Calculated properties

MgGeO3 (space group C2/m) / HSE06@PBE / calculated band-gap energy: 4.0 eV [measured: MgGeO3 (Pbca): optical gap = 5.68 eV (polycrystal, 295 K, diffuse reflectance)]